## Ir10NiAg in I4/mmm
rVV10 results
remark: doubtful: it includes the strain energy of another functional's geometry
E_f: 0.2 eV atom⁻¹

## KTaO3 in #148
revTPSS results
remark: doubtful: it includes the strain energy of another functional's geometry
E_f: -2.6 eV atom⁻¹
experiment: KTaO3 (perovskite, Pm-3m): formation enthalpy = -1408 kJ/mol (powder, calorimetry)

## Hf4RhCd in P4/mmm
GGA-PBEsol results
E_f: -0.4 eV atom⁻¹

## K3RbAg2Sb2 in #6
r²SCAN results
E_f: -0.5 eV atom⁻¹

## OsOI2 in Immm
vdW-DF-cx results
E_f: -0.8 eV atom⁻¹

## InGa4As3NSb in #8
SCAN+rVV10 results
remark: doubtful: it includes the strain energy of another functional's geometry
E_f: -0.2 eV atom⁻¹

## La4Au2Zn5Ag in #42
MACE-MPA-0 (machine-learned potential) results
E_f: -0.5 eV atom⁻¹

## CsLi2BiBr6 in #148
SevenNet-0 (machine-learned potential) results
E_f: -1.4 eV atom⁻¹

## Hf2GaBi3 in #115
r2SCAN+rVV10 results
E_f: -0.2 eV atom⁻¹

## Rh3In in P63/mmc
r²SCAN results
E_f: -0.2 eV atom⁻¹

## Rh3Pt in #139
PET-MAD-S 1.6 (machine-learned potential) results
E_f: -0.1 eV atom⁻¹

## Ni2Al in #189
N12 results
E_f: -0.5 eV atom⁻¹